Simulation summary

r2SCAN run on SrAu2In2 (space group I4/mmm) finished: Bader volume averaged over Sr sites = 20.3 Å3, Bader volume averaged over Au sites = 29.5 Å3, Bader volume averaged over In sites = 22.5 Å3
r2SCAN run on La2Ni5Cu5 (space group Pmmm) finished: Ni–Cu nearest-neighbor distance = 2.45 Å, distance between nearest copper atoms = 2.47 Å, La–Cu nearest-neighbor distance = 2.88 Å
r2SCAN run on Zr2TiCo4As4 (space group Pm) finished: formation energy per atom = -0.7 eV atom⁻¹
r²SCAN+rVV10 run on C14H18F6N2O2 (space group P-1) finished: energy separation between the two highest valence bands = 0.14 eV
r²SCAN+rVV10 run on RbMnAs (space group P4/nmm) finished: mean atomic volume = 26 Å3/atom; vs experimental value: volume 26.02 Å³/atom (diffraction)
r²SCAN+rVV10 run on Tl5Se2Br (space group I4/mcm) finished: occupied Br 4p band centre relative to the VBM = -3.29 eV
r²SCAN + SOC run on C12H11BrN2O2 (space group P-1) finished: magnitude of the valence-band spin splitting = 0.00 meV, linear spin-splitting coefficient for holes = 0.00 eV Å, energy separation of the spin-split conduction bands = 0.00 meV, SOC-induced spin-splitting parameter α (conduction band) = 0.00 eV Å
r2SCAN run on YZn10Al2 (space group Fmmm) finished: C44 = 79.0 GPa, C55 = 55.9 GPa, C66 = 64.9 GPa
r²SCAN+rVV10 run on YAgCuTe3 (space group P21/m) finished: density of states at the Fermi level = 0.47 per eV per atom
r2SCAN run on HoBi2O4Cl (space group P4/mmm) finished: Bader volume averaged over Ho sites = 12.6 Å3, Bader volume averaged over Bi sites = 19.8 Å3, Bader volume averaged over O sites = 13.0 Å3, Bader volume averaged over Cl sites = 28.3 Å3
r2SCAN run on LiDyGe (space group P-62m) finished: reflectivity for light of wavelength 450 nm = 53 %, reflectivity for light of wavelength 550 nm = 49 %, reflectivity for light of wavelength 633 nm = 50 %, reflectivity for light of wavelength 650 nm = 50 %
HSE06 run on Li2C2 (space group Immm) finished: calculated minimum direct band gap = 4.73 eV, calculated band gap in the presence of spin-orbit coupling = 4.73 eV
r²SCAN+rVV10 run on NaPbInCl6 (space group P-31c) finished: formation energy per atom = -1.6 eV atom⁻¹
r2SCAN run on BaLa2Ag2Sn2 (space group R-3m) finished: real part of the dielectric function at 633 nm = 6.9, imaginary relative permittivity (2nk) at 633 nm = 27
r²SCAN shifted to the HSE06 gap run on SnIrTe (space group P21/c) finished: b-axis refractive index at 589 nm = 4.53, refractive index at 589 nm in a direction 12° from the a axis = 4.57, index of refraction at 589 nm for light polarized 37° from the c-axis = 5.03
r2SCAN run on CaYCuTe2S (space group Cmcm) finished: ⟨q_Bader⟩(Ca) = 1.52 e, ⟨q_Bader⟩(Y) = 1.88 e, ⟨q_Bader⟩(Cu) = 0.25 e, ⟨q_Bader⟩(Te) = -1.16 e, ⟨q_Bader⟩(S) = -1.32 e